{"formula": "TaTl₃S₄", "sg": "I-43m", "xc": "r²SCAN+D4", "lattice parameter a [Å]": 7.754, "observed": "a = 7.67 Å (diffraction)"}